{"formula": "wolframite-type indium niobate", "experiment": "bulk modulus = 179 GPa (powder, synchrotron X-ray diffraction under pressure)", "xc": "LAK", "B0 [GPa]": 175}
{"formula": "B2 TiCo", "experiment": "formation enthalpy = -82.6 kJ/mol, or -0.428 eV/atom (298 K, direct synthesis calorimetry)", "xc": "BLYP", "formation energy from the elements [eV atom⁻¹]": -0.42}
{"formula": "BGSe", "sg": "Pc", "experiment": "band gap = 2.64 eV", "xc": "r2SCAN0", "calculated smallest valence-to-conduction band separation at the same k-point [eV]": 3.57}
{"formula": "monoclinic chromium(III) chloride", "experiment": "CrCl3 (P3212): volume = 22.60 Å³/atom (diffraction)", "xc": "rVV10", "cell volume per atom [Å^3/atom]": 22.2}
{"formula": "Ba2ZnSi2O7", "sg": "C2/c", "xc": "r2SCAN", "crystal cohesive energy [eV atom⁻¹]": 5.90}
{"formula": "LaV2Al20", "sg": "Fd-3m", "experiment": "Debye temperature = 430 K (CeCr2Al20-type cubic, powder, calorimetric, heat capacity)", "xc": "optB88-vdW", "longitudinal velocity of sound [km s⁻¹]": 6.94, "S-wave velocity VS [km s⁻¹]": 4.12, "T_Debye [K]": 529}
{"formula": "t-zirconia", "experiment": "volume = 11.16 Å³/atom (diffraction)", "xc": "B3LYP", "cell volume per atom [Å^3/atom]": 11.6}
{"formula": "double perovskite Ba2MgWO6", "sg": "Fm-3m", "xc": "revPBE", "clamped-ion dielectric permittivity ε(∞)": 4.46}